Simulation summary

Compound; Symmetry; System; Theory; Remark; ω_max(Γ) [cm^-1]; measured
SZn; R3m, No. 160; +1.5% equibiaxial strain in (0001); PET-OMAD-S (machine-learned potential); without LO-TO splitting; 332; unstrained SZn (F-43m): highest zone-centre phonon 277 cm⁻¹ (Raman scattering at room temperature)
Se4Sn2Te2Zr; P3m1, No. 156; -0.75% equibiaxial strain in (0001); r²SCAN+D3(BJ); without LO-TO splitting; 251; -